First-principles data

LDA run on VB (Fm-3m), -2.25% uniaxial strain along [110] finished: volume = 9 Å³ per atom; vs lab value: unstrained VB (Cmcm): volume = 9.43 Å³/atom (diffraction)
GGA-PBE run on Ti3Ta3Al2C4 (P-3m1), +1.2% biaxial strain in the (0001) plane finished: volume = 13 Å³ per atom
PET-MAD-S 1.6 (machine-learned potential) run on rhombohedral AlCN4Nb4 (R3m), at 7.5 GPa finished: volume = 10 Å³ per atom
GGA-PBEsol run on tetragonal CaO6Sn2Sr (P4/mmm) finished: volume = 13 Å³ per atom